With DFT-PBE, we obtain for cubic BaFeO3 [Pm-3m] (spins alternating (110) planes) a volume of 13 Å³ per atom. As measured, BaFeO3 (R3m) has a volume of 13.08 Å³/atom (293 K, diffraction).
Calculations on FeCo₂PdNi₄ [P-4m2, tetragonal] with DFT-PBEsol yield a volume of 11 Å³ per atom.
Calculations on AlB2-type VB2 [P6/mmm] (-2% biaxial strain in the (0001) plane) with DFT-r2SCAN yield a volume of 8 Å³ per atom. As measured, unstrained VB2 (P6/mmm) has a volume of 7.82 Å³/atom (diffraction).
With non-SCC DFTB (tight binding), we obtain for 6H-SiC [P63mc] a volume of 11 Å³ per atom. When it is measured, the volume is 10.36 Å³/atom (6-layer polytype, diffraction).
Calculations on Fe₅Co₂Pt₂Ni [P4/mmm, tetragonal] with DFT-PBEsol yield a volume of 12 Å³ per atom.
With GFN1-xTB (tight binding), we obtain for In₂Ga₂AlP₅ [C222, orthorhombic] a volume of 24 Å³ per atom.
With WC, we obtain for PdAu₃ [P-6m2, hexagonal] a volume of 17 Å³ per atom.
With PET-OMat-S (machine-learned potential), we obtain for cubic spinel copper chromite a volume of 11 Å³ per atom. Experimentally, CuCr2O4 (I41/amd) has a volume of 10.10 Å³/atom (293 K, diffraction).
Calculations on PtFe [Pm-3m, cubic] with PET-OMat-S (machine-learned potential) (remark: not the ground state) yield a volume of 14 Å³ per atom. Experiment gives PtFe (P4/mmm) a volume of 13.80 Å³/atom (diffraction).
With PET-OMat-S (machine-learned potential), we obtain for CdZnSe₂ [P3m1, trigonal] a volume of 27 Å³ per atom.
With PBE+D3, we obtain for MgZnSe₂ [Cmmm, orthorhombic] a volume of 26 Å³ per atom.
With AM05, we obtain for WSiC2 [P63mc] a volume of 12 Å³ per atom.
With GFN1-xTB (tight binding), we obtain for beta-Cu2HgI4 [I-42m] (-1.2% uniaxial strain along [110]) a volume of 33 Å³ per atom. Measurements on unstrained Cu2HgI4 (I-42m) find a volume of 32.45 Å³/atom (diffraction).
Calculations on zincblende cadmium telluride (+1% biaxial strain in the (110) plane) with TPSS yield a volume of 37 Å³ per atom. When unstrained CdTe (F-43m) is measured, the volume is 34.01 Å³/atom (diffraction).
Calculations on NaCl-type indium monoselenide (at 1 GPa) with DFT-PBEsol yield a volume of 24 Å³ per atom.
With DFT-PBEsol, we obtain for Hf2ZrTi2N5 [I4/mmm] (-0.75% biaxial strain in the (001) plane) a volume of 11 Å³ per atom.
With PET-OMat-S (machine-learned potential), we obtain for NiAg2Cu4 [I4mm] (-3% biaxial strain in the (001) plane) a volume of 13 Å³ per atom.
With Tersoff (force field), we obtain for 2H-SiGe (+3% biaxial strain in the (0001) plane) a volume of 22 Å³ per atom.
With DFT-PBE, we obtain for YAlN₂ [P4/mmm, tetragonal] a volume of 12 Å³ per atom.
With DFT-PBEsol, we obtain for AgNaO [P4/mmm, tetragonal] (at 2.5 GPa) a volume of 15 Å³ per atom. When AgNaO (I-4m2) at ambient pressure is measured, the volume is 17.37 Å³/atom (diffraction).
With DFT-PBE, we obtain for La₂CdPb [Amm2, orthorhombic] a volume of 33 Å³ per atom.
Calculations on KH₂OCl [Cmcm, orthorhombic] with DFT-PBEsol yield a volume of 18 Å³ per atom.
With CHGNet 0.3.0 (machine-learned potential), we obtain for HfTi3Nb2N6 [P3m1] (at 6 GPa) a volume of 10 Å³ per atom.
With DFT (LDA), we obtain for double perovskite Ca₂TiSiO₆ (+2.4% uniaxial strain along [001]) a volume of 10 Å³ per atom. When unstrained Ca2TiSiO6 (Fm-3m) is measured, the volume is 10.17 Å³/atom (diffraction).